GdAlTe2 (P1) by MACE-MPA-0 (machine-learned potential) => mean atomic volume 27.5 Å^3/atom
orthorhombic CdVO3 (Cmcm) by DFT-r2SCAN => calculated density 4.345 g/cm^3, average nearest-neighbour interatomic distance 1.862 Å, lattice parameter along the a axis 5.520 Å, unit-cell edge length b 11.04 Å, length of lattice vector c 5.304 Å, mean distance between the cadmium site and the 5 closest atoms 2.246 Å
ZrNbAs (I4/mmm), -1.6% biaxial strain in the (001) plane by DFT-PBEsol => DOS near E_F (about ±0.2 eV) 0.532 states/eV per atom, mean biaxial stress (tension positive) -4.698 GPa
cubic antiperovskite Ca3NBi, pressure: 2 GPa by DFT-PBEsol => mean atomic volume 22.0 Å^3/atom; vs measured: Ca3NBi (Pm-3m) at ambient pressure: volume 23.36 Å³/atom (diffraction)
CdTe, uniaxial strain ε = -0.5% along [111] by DFT-PBEsol => mean atomic volume 34.3 Å^3/atom; vs measured: unstrained CdTe (F-43m): volume 34.01 Å³/atom (diffraction)
trigonal AcHgO6I (P312), +3% equibiaxial strain in (0001) by DFT-HSE06 => computed bandgap 2.82 eV
MoBr3 (R-3c) by DFT-r2SCAN (remark: not the ground state) => lowest zone-center optical phonon frequency (negative if imaginary) 65.55 cm-1
GaGeTe (C2/m), +0.75% uniaxial strain along [100] by DFT-HSE06 => computed bandgap 0.82 eV
SiC (Cmmm) by vdW-DF3-opt1 => computed bandgap 0.00 eV; vs measured: SiC (phase not stated): band gap 3.23 eV (one of several polytypes)
tetragonal VMo3 (P4/mmm) by DFT-r2SCAN => ρ(300 K) 4.7 μΩ·cm
trigonal Mo4CuAl3 (P3m1) by DFT-r2SCAN => E_f 0.13 eV per atom
rhombohedral Li2TiCl6 (R-3), at the lattice parameters of Li2HfCl6 by HSE12s => computed direct gap E_g,dir 3.846 eV
tetragonal MoCo (P4/mmm), -2% equibiaxial strain in (001) by PET-OMat-S (machine-learned potential) => lowest zone-center optical phonon frequency (negative if imaginary) 182.0 cm-1
rhombohedral Sr2OS (R-3m), at the lattice parameters of Ba2OS by DFT-r2SCAN => average nearest-neighbour interatomic distance 2.933 Å, mean distance between the strontium site and the 6 closest atoms 2.988 Å
orthorhombic TiVGaAl (Pmmm) by WC => DOS near E_F (about ±0.2 eV) 0.700 states/eV per atom, average electron speed at the Fermi level 3.898 10⁵ m/s
cubic YCuPdIn (F-43m) by DFT-r2SCAN => E_f -0.60 eV per atom
anti-NiAs-type NbN, uniaxial ε_[0001] = +1.6%, ε_⊥ = 0 by SevenNet-l3i5 (machine-learned potential) => energy difference ΔE with respect to the unstrained lattice 4.543 meV per atom, axial stress under uniaxial loading (tensile positive) 8.544 GPa
tetragonal Nb3Ta4Mo (P4/mmm) by DFT-HSE06 (remark: doubtful: it includes the strain energy of another functional's geometry) => E_f -0.05 eV per atom
monoclinic BeCd3SeTe3 (Cm) by DFT-r2SCAN => calculated density 5.559 g/cm^3, average nearest-neighbour interatomic distance 2.577 Å, lattice parameter along the a axis 16.16 Å, unit-cell edge length b 4.395 Å, length of lattice vector c 7.633 Å, interaxial angle β in the conventional cell 117.1 deg
tetragonal Mn2VAl3 (P4/mmm) by DFT-r2SCAN => elastic modulus C13 91.98 GPa, elastic modulus C33 180.5 GPa, elastic modulus C44 130.3 GPa, maximum atom-resolved spin moment 2.881 μ_B, Hill-averaged Poisson ratio 0.219, aggregate compressional wave velocity V_P 7.217 km s⁻¹
cubic TaOs3 (Pm-3m) by DFT-HSE06 => computed bandgap 0.00 eV
orthorhombic Na2AgAuF8 (Fmmm) by MS0 => mean atomic volume 13.5 Å^3/atom
Na2FeO2 (P-3m1) by TASK (remark: not the ground state) => DOS near E_F (about ±0.2 eV) 0.373 states/eV per atom, spin polarisation of the electronic states near the Fermi level -82.32 %, maximum atom-resolved spin moment 4.103 μ_B
tetragonal ordered CaS0.5Se0.5 (P4/mmm), at the lattice parameters of Sr2SSe by DFT (LDA) => computed direct gap E_g,dir 2.232 eV